{"formula": "spinel CuCr4FeS8", "xc": "DFT-LDA", "remark": "not the ground state", "density of states within about 0.4 eV of the Fermi level [states/eV per atom]": 0.678, "spin polarisation near the Fermi level [%]": -1.91, "largest spin moment on one atom [μB]": 2.777, "observed": "ordered moment = 3.06 μB (powder, for Fe, neutron diffraction)"}
{"formula": "LuAuGe", "sg": "P63mc", "case": "(11-20) surface, 8.9 Å thick", "xc": "DFT (PBE)", "remark": "doubtful", "density of states within about 0.2 eV of the Fermi level [states/eV per atom]": 0.273}
{"formula": "sodium thioarsenate (Na3AsS4)", "sg": "P-421c", "case": "(001) surface, 14.4 Å thick", "xc": "HSE06@PBE", "electron affinity [eV]": 3.9}
{"formula": "ordered W0.5Mo0.5Te2", "sg": "Cm", "xc": "PET-OMat-S+D3(BJ) (machine-learned potential)", "bulk modulus [GPa]": 50}
{"formula": "ordered Sn0.25Ge0.75", "sg": "P3m1", "case": "(11-20) surface, 6.2 Å slab, dangling bonds saturated with H", "xc": "DFT (r2SCAN)", "electron affinity [eV]": 3.1}
{"formula": "K2HgO2", "sg": "I4/mmm", "case": "aluminum substituting for mercury (AlHg), on 1 of 5 sublattice sites", "xc": "PET-OMat-S (machine-learned potential)", "substitution energy [eV]": -2.2}
{"formula": "α-CsReO4", "sg": "I41/amd", "case": "(001) surface, 11.0 Å film", "xc": "DFT (r2SCAN)", "ionization potential [eV]": 7.7}
{"formula": "Ba2CaMoO6", "sg": "I4/m", "case": "neutral barium monovacancy (VBa), 30 atoms per supercell", "xc": "DFT (PBE)", "net spin moment of the cell [μB]": 2, "largest spin moment on one atom [μB]": 0.421}